DFT results

* GeSi$_2$N$_4$ in P2$_1$/m, V$_\text{N}^{0}$ (site 2 of 4), simulation box of 28 atoms: AM05 (remark: doubtful) net spin magnetic moment per cell 0.483 μ_B, largest local spin magnetic moment μ$_{spin}$ 0.111 μ_B
* ThCr2Si2-type BaCo$_2$As$_2$, (101)-oriented surface, thickness t = 11.4 Å: PBE net magnetization 0.00 Bohr magnetons per atom
* ordered HgSe$_{0.4}$Te$_{0.6}$ in C2, (100)-oriented surface, thickness t = 5.1 Å: PBE separation of the closest pair of atoms 2.479 Å
* Ba$_3$Al$_3$SiGe$_2$ in R32, Zn$_\text{Si}$, substitution level 1/4: rev-vdW-DF2 (remark: doubtful: it includes the strain energy of another functional's geometry) substitution energy E$_{sub}$ 0.40 eV
* reidite (zirconium silicate) in I4$_1$/a, (001)-oriented surface, thickness t = 10.5 Å: r2SCAN+rVV10 valence band maximum below the vacuum level 7.73 eV
* Cu$_3$Sn in P6$_3$/mmc, V$_\text{Sn}^{0}$, 24-atom cell, Cu-rich growth conditions: r2SCAN+SOC (remark: doubtful: it includes the strain energy of another functional's geometry) ΔE$_f$ 1.66 eV
* SnSi$_5$C$_4$Ge$_2$ in P3m1, B$_\text{C}$ (site 4 of 4), substitution level 1/12: LDA (remark: doubtful: it includes the strain energy of another functional's geometry) substitution energy E$_{sub}$ -0.61 eV
* PtCuAl$_3$ in P3m1, Cu$_\text{Al}^{0}$ (next to 3 Cu and 3 Pt), supercell size: 30 atoms, reference: pure elements: PET-MAD-S 1.6 (machine-learned potential) ΔE$_f$ 0.84 eV
* Sb$_2$Se$_2$Te in R3m, atomically thin sheet, layer count 2: LAK (remark: doubtful) valence band maximum below the vacuum level 5.39 eV
* ordered Ge$_{0.25}$Si$_{0.75}$O$_2$ in Immm: HSE06@PBE calculated widest band gap in the vicinity of the Fermi level 5.505 eV, calculated highest occupied to lowest unoccupied eigenvalue gap 5.505 eV
* ilmenite-type LiNbO3 in R-3: HSE06@PBE calculated band gap 5.88 eV [experimental value: LiNbO3 (R3c): optical gap 3.81 eV (powder, direct allowed Tauc fit, UV-Visible Tauc plot)]
* Li$_4$Na$_2$HgPb in P4/mmm: PBEsol density of electronic states g(E) within roughly 0.4 eV on either side of the Fermi level 0.399 states/eV per atom
* monoclinic HfO2 in P21/c, (010) surface, 7.8 Å film: HSE06@PBE calculated smallest direct gap 3.360 eV [experimental value: bulk HfO2 (monoclinic, P21/c): smallest direct gap 5.61 eV (powder, 300 K, diffuse reflectance)]
* Mg4InSb in R-3m, (11-20) surface, 4.8 Å film: PBEsol valence band maximum below the vacuum level 3.68 eV
* AlBN2, sheet: PBEsol valence band maximum below the vacuum level 5.32 eV
* tungstenite (tungsten disulfide) in P6$_3$/mmc, atomically thin sheet, layer count 2: rev-vdW-DF2 electron affinity (EA) 4.14 eV [experimental value: WS2 (R3m): electron affinity 3.62 eV (film, 1 layer, inverse photoemission with UPS)]
* NbC (niobium monocarbide) in P6$_3$/mmc: revPBE density of electronic states g(E) within roughly 0.2 eV on either side of the Fermi level 0.464 states/eV per atom, average band velocity magnitude at E$_F$ 5.808 10⁵ m/s
* Sn3PbS4 in Pm-3m: r²SCAN polycrystalline shear modulus in the Voigt-Reuss-Hill approximation 32.13 GPa, Hill-averaged Young's modulus 81.60 GPa, stiffness matrix element C11 141.1 GPa, stiffness matrix element C12 18.05 GPa, stiffness matrix element C44 20.15 GPa, Hill-averaged Poisson ratio 0.270
* CuSn4 in Ccce, (110) surface, 8.3 Å film: PBE+D3 (remark: doubtful) density of electronic states g(E) within roughly 0.2 eV on either side of the Fermi level 0.400 states/eV per atom
* ordered W$_{0.5}$Mo$_{0.5}$ in Cmmm, (100)-oriented surface, thickness t = 9.4 Å: revPBE work function Φ 3.86 eV
* ordered In$_{0.25}$Ga$_{0.75}$P in P3m1, (11$\bar{2}$0)-oriented surface, thickness t = 7.9 Å: PBE mean distance to the closest neighbouring atom 2.371 Å, film thickness measured between the outermost atomic centers 6.787 Å, separation of the closest pair of atoms 2.316 Å
* SnPtSe$_4$ in P$\bar{3}$m1, Bi$_\text{Pt}$, substitution level 1/4: rVV10 substitution energy E$_{sub}$ 0.97 eV
* ZnGeFe4O8 in F-43m: PBEsol (remark: doubtful) density of electronic states g(E) within roughly 0.4 eV on either side of the Fermi level 0.493 states/eV per atom, spin polarisation near the Fermi level -56.74 %, ΔE$_{mix}$ vs. Fd$\bar{3}$m GeFe$_2$O$_4$ and Fd$\bar{3}$m ZnFe$_2$O$_4$ -12.60 meV/atom
* WSSe, N$_\text{S}$ in a sheet, substitution level 1/12: HSE06 valence band maximum below the vacuum level 5.73 eV
* MgSnPb$_3$Se$_3$Te$_2$ in Cm: PBE (remark: doubtful: the cell and its end members may not have kept one structure) ΔE$_{mix}$ vs. Cm MgPb$_4$Se$_3$Te$_2$ and Cm MgSn$_4$Se$_3$Te$_2$ -0.647 meV/atom
* PdGa$_5$ in I4/mcm, Co$_\text{Pd}$, substitution level 1/4: PBEsol lattice constant a 6.347 Å, unit-cell edge length c 9.880 Å, mean dopant–neighbour distance over the 10 closest atoms 2.546 Å, relative change in mean atomic volume -2.230 %
* cubic palladium diselenide: rVV10 density of electronic states g(E) within roughly 0.4 eV on either side of the Fermi level 0.589 states/eV per atom
* rhombohedral molybdenum disulphide, atomically thin sheet, layer count 4: HSE06@PBE calculated band gap 1.39 eV
* Hf$_2$TiVN$_4$ in Cmmm: r2SCAN+rVV10 (remark: doubtful) density of electronic states g(E) within roughly 0.4 eV on either side of the Fermi level 0.310 states/eV per atom, spin polarisation near the Fermi level -25.98 %, largest local spin magnetic moment μ$_{spin}$ 2.063 μ_B
* B2 FeCo in Pm$\bar{3}$m: PBEsol lattice constant a 2.811 Å, density 8.583 g/cc, mean distance to the closest neighbouring atom 2.434 Å, separation of the closest pair of atoms 2.434 Å [experimental value: a = 2.85 Å (simple cubic), density 8.23 g/cm³ (wairauite, calculated from X-ray cell)]
* In$_2$AlP$_2$As in P3m1, (11$\bar{2}$0)-oriented surface, thickness t = 8.3 Å: PBE specific surface energy 0.52 J/m²
* w-aluminum nitride, (10$\bar{1}$0)-oriented surface, thickness t = 13.6 Å: r²SCAN specific surface energy 2.42 J/m²